Simulation summary

PBE gives ScPb2SbO6 (P4/mmm, #123) (33% unlike-species pairs, P4/mmm ordering) (remark: doubtful: it includes the strain energy of another functional's geometry) an energy relative to the ordered Fm-3m structure of 66.42 meV/atom. PBE predicts that AgCdInSb2 (Cmc21, #36) ((001)-plane biaxial strain: -1%) has a maximum first-shell In–neighbour separation r_max of 3.137 angstrom and a (001) out-of-plane strain of 1.056 %. PBE+D3(BJ) predicts that WPBr (P-6m2, #187) (using the WPCl cell parameters) has a mean NN distance of 2.550 angstrom and a mean distance d_avg of the 3 nearest atoms from the Br site of 2.634 angstrom. r2SCAN predicts that In3Ga2Al2As7 (R3m, #160) ((0001)-plane biaxial strain: -1%) has a computed band gap E_g of 0.5 eV. PBEsol predicts that hafnium nitride (Fm-3m, #225) (using the TiN cell parameters) has a mean NN distance of 2.102 angstrom and a mean distance d_avg of the 6 nearest atoms from the Hf site of 2.102 angstrom. PBEsol+D3(BJ) gives Sb2STe2 (R3m, #160) (remark: doubtful: the gap is so narrow that the bands may be inverted) a directional harmonic mean hole mass ⟨1/m_h*⟩⁻¹ of 0.097 m₀. PBE predicts that Y3Sc4N7 (C2/m, #12) (52% unlike-species pairs, C2/m ordering) has a formation energy of -1.8 eV per atom. rev-vdW-DF2 predicts that Cu6SnSb (Pmm2) has a DOS within ~0.2 eV of E_F of 0.244 states/eV per atom. PET-OMAD-S+D3(BJ) (machine-learned potential) predicts that InAl3As2N2 (C2, #5) (remark: without LO-TO splitting) has a highest-frequency Γ mode without LO–TO splitting of 656 cm^-1. HSE06@PBE gives w-boron nitride (+1.2% [1-100] uniaxial strain) a computed minimum direct energy gap of 9.758 eV. When BN (hexagonal (h-BN), P63/mmc) is measured, the smallest direct gap is 6.4 eV (film, 300 K, photocurrent spectroscopy). r2SCAN predicts that PbGa2H2 (P-3m1, #164) has a mass density of 7.353 g/cm^3, an a-axis lattice constant of 4.382 angstrom and a mean distance d_avg of the 6 nearest atoms from the Pb site of 2.574 angstrom. LDA predicts that ScGaAl2N4 (P3m1) has a computed band gap E_g of 2.9 eV.